Calculated properties

monoclinic tantalum vanadium sulfide TaVS5 (Pm), pressurized to 10 GPa by DFT (PBEsol) -> cell volume per atom 15.9 Å³/atom
monoclinic iron cobalt boride FeCoB (Cm), [010] axis strained uniaxially by +0.8% by PET-OMat-S (machine-learned potential) -> cell volume per atom 8.9 Å³/atom
C15 HfZn2 (Fd-3m) by r2SCAN meta-GGA -> cell volume per atom 16.1 Å³/atom [measured: volume 16.34 Å³/atom (diffraction)]
monoclinic Sn3Ge8Si3 (Cm), [001] axis strained uniaxially by +1.5% by GFN1-xTB (tight binding) -> cell volume per atom 25.3 Å³/atom
monoclinic ordered In0.5Al0.5Sb (Cm), [001] axis strained uniaxially by +2% by MACE-MPA-0 (machine-learned potential) -> cell volume per atom 33.1 Å³/atom
hexagonal yttrium nickel boride YNi4B (P6/mmm), under biaxial strain of +1.2% in the (10-10) plane by DFT (PBEsol) -> cell volume per atom 12.2 Å³/atom
orthorhombic ordered KTa0.5Nb0.5O3 (Amm2) by DFT (PBEsol) -> cell volume per atom 12.7 Å³/atom
hexagonal scandium gallium nitride Sc5GaN6 (P-6m2) by PET-OMAD-S (machine-learned potential) -> cell volume per atom 12.8 Å³/atom
triclinic cadmium mercury sulfide CdHg5S6 (P1) by SevenNet-0 (machine-learned potential) -> cell volume per atom 26.3 Å³/atom
orthorhombic titanium manganese indium antimonide Ti3Mn3InSb (Amm2) by DFT (PBEsol) (remark: doubtful) -> cell volume per atom 15.4 Å³/atom
tetragonal niobium zirconium oxide NbZrO4 (P4/mmm), [110] axis strained uniaxially by +3.6% by MACE-MPA-0 (machine-learned potential) -> cell volume per atom 11.2 Å³/atom
InGa2Al2P5 (Imm2), -3.6% biaxial strain in the (010) plane by PET-OMat-S (machine-learned potential) -> cell volume per atom 20.9 Å³/atom
monoclinic ordered W0.25Mo0.75N (C2/m), [010] axis strained uniaxially by +1.5% by DFT (PBEsol) -> cell volume per atom 9.9 Å³/atom
trigonal NiCuAl intermetallic (P3m1) by DFT (PBEsol) -> cell volume per atom 12.0 Å³/atom
cubic cadmium gallium sulfide CdGa2S4 (Fd-3m) by PET-MAD-S 1.6+D3(BJ) (machine-learned potential) -> cell volume per atom 19.9 Å³/atom [measured: CdGa2S4 (I-4): volume 22.37 Å³/atom (diffraction)]
ScTaO4 (Cmmm) by DFT (PBEsol) -> cell volume per atom 11.8 Å³/atom
trigonal cadmium zinc sulfide Cd5ZnS6 (P3m1), under biaxial strain of +0.5% in the (0001) plane by DFT (PBEsol) -> cell volume per atom 23.9 Å³/atom
orthorhombic Sn2HfSiO8 (Cmm2) by MACE-MPA-0 (machine-learned potential) -> cell volume per atom 11.3 Å³/atom
tetragonal ordered Ge0.5Si2.5N4 (I-4) by PET-OMat-S+D3(BJ) (machine-learned potential) -> cell volume per atom 9.9 Å³/atom
anatase-type ZrO2 by rigid-ion Morse (force field) -> cell volume per atom 14.2 Å³/atom [measured: ZrO2 (P21/c): volume 11.70 Å³/atom (diffraction)]
orthorhombic tantalum niobium molybdenum phosphide TaNbMoP3 (Amm2) by PET-OMat-S (machine-learned potential) -> cell volume per atom 15.5 Å³/atom
Ti3MoAl8 (Amm2), -0.75% uniaxial strain along [100] by EAM (force field) -> cell volume per atom 17.0 Å³/atom
tetragonal palladium gallium arsenide Pd5GaAs (P4/mmm), [110] axis strained uniaxially by +1% by DFT (PBEsol) -> cell volume per atom 15.2 Å³/atom
InBPSb (R3m), at 3 GPa by DFT (PBEsol) -> cell volume per atom 20.8 Å³/atom
orthorhombic Sc2ZrAs2Se2 (Pmmm), under biaxial strain of -2% in the (001) plane by DFT-LDA -> cell volume per atom 20.5 Å³/atom
bct Sn (I4/mmm), under biaxial strain of +2.4% in the (110) plane by DFT-LDA -> cell volume per atom 26.2 Å³/atom [measured: unstrained Sn (I4/mmm): volume 29.51 Å³/atom (diffraction)]
monoclinic In3NPAs (Cm), [001] axis strained uniaxially by +0.8% by DFT (PBE) -> cell volume per atom 23.4 Å³/atom
trigonal indium gallium nitride InGa2N3 (P3m1), under biaxial strain of +2% in the (0001) plane by PET-OMat-S (machine-learned potential) -> cell volume per atom 13.6 Å³/atom
AuCrO2 (R-3m) by DFT (PBE) -> cell volume per atom 12.3 Å³/atom
CaSrSn2O6 (P4/mmm), at 6 GPa by rigid-ion Morse (force field) -> cell volume per atom 12.7 Å³/atom
3R-WS2, under biaxial strain of -4.5% in the (0001) plane by GFN1-xTB (tight binding) -> cell volume per atom 15.7 Å³/atom [measured: unstrained WS2 (R3m): volume 17.74 Å³/atom (diffraction)]
rhombohedral ordered In0.2Ga0.8Sb (R3m) by DFT (PBEsol) -> cell volume per atom 29.8 Å³/atom